Simulation summary

| formula | space group | system | method | remark | result | experiment |
|---|---|---|---|---|---|---|
| CrB-type scandium monosilicide | - | uniaxial strain ε = -1% along [010] | GAM | - | volume 17 Å³/atom | - |
| GaAlSe3 | Cc | - | DFT-LDA | - | hole mass (harmonic mean over directions) 1.016 m_e | - |
| K1 Rh1 Se2 | P-3m1, trigonal | - | PET-OMat-S (machine-learned potential) | - | lowest optical phonon at the zone centre (negative if imaginary) 90.87 cm⁻¹; mean lattice thermal conductivity at 300 K 6.418 W/(m K); lattice thermal conductivity across the c axis at 300 K 8.617 W/(m K); lattice thermal conductivity along the c axis at 300 K 2.020 W/(m K); mean lattice thermal conductivity at 300 K with a single isotope of each element 6.579 W/(m K) | - |
| B1 zinc oxide | - | - | DFT (PBEsol) | - | volume 10 Å³/atom | ZnO (P63mc): volume = 11.90 Å³/atom (293 K, diffraction) |
| ordered CaS0.8Se0.2 | I4/mmm, tetragonal | - | SG4 | - | calculated band gap 2.0 eV | - |
| Ga7 Zn1 | Fm-3m, cubic | - | DFT-LDA | - | density of states within about 0.2 eV of the Fermi level 0.369 states/eV per atom | - |
| B3 N2 P1 | I-4m2, tetragonal | -1.5% (110) biaxial strain | DFT (r2SCAN) | doubtful | mean lattice thermal conductivity at 300 K 207.2 W/(m K); lattice thermal conductivity across the c axis at 300 K 230.4 W/(m K); mean lattice thermal conductivity at 300 K with a single isotope of each element 230.5 W/(m K) | - |
| Ag1 Al5 Cu4 | P4/mmm, tetragonal | - | DFT (PBEsol) | - | density of states within about 0.2 eV of the Fermi level 0.330 states/eV per atom | - |
| O9 Pb1 Si4 | C2, monoclinic | - | MACE-MPA-0 (machine-learned potential) | - | shear modulus (Hill average) 72.68 GPa; Young's modulus (Hill average) 185.3 GPa; Poisson's ratio (Hill average) 0.275; longitudinal speed of sound in a polycrystal 6.987 km/s; transverse speed of sound in a polycrystal 3.894 km/s; elastic Debye temperature 572.4 K | - |
| ordered In0.5Ga0.5S0.5Se0.5 | Cm, monoclinic | - | rVV10 | - | lattice constant a 16.33 Å; lattice constant b 3.871 Å; lattice constant c 6.744 Å; density 4.651 g/cm³; mean distance to the nearest neighbour 2.482 Å; β of the conventional cell 97.96 ° | - |
| Ni1 Pd2 Si6 | P-3m1, trigonal | - | hybrid DFT (HSE06) | - | volume 15 Å³/atom | - |
| ordered BaSe0.5Te0.5 | R-3m, rhombohedral | - | DFT (PBEsol) | - | density 5.211 g/cm³; mean distance to the nearest neighbour 3.340 Å; lattice constant a 4.762 Å; lattice constant c 23.43 Å; mean distance from the Ba site to its 6 nearest neighbours 3.373 Å | - |
| Cr3 Hf2 Pt1 | R-3m, rhombohedral | - | DFT (r2SCAN) | - | density 12.90 g/cm³; mean distance to the nearest neighbour 2.623 Å; lattice constant a 4.895 Å; lattice constant c 13.17 Å; mean distance from the Cr site to its 6 nearest neighbours 2.502 Å | - |
| LuPd2Ga2 | I4/mmm | - | DFT (PBEsol) | - | volume 17 Å³/atom | - |
| Ag6CuNiIn4 | Cm | - | vdW-DF3-opt2 | - | volume 18 Å³/atom | - |
| Ag3 La1 Lu1 Sc1 | I4/mmm, tetragonal | - | DFT (r2SCAN) | - | density of states within about 0.4 eV of the Fermi level 0.828 states/eV per atom | - |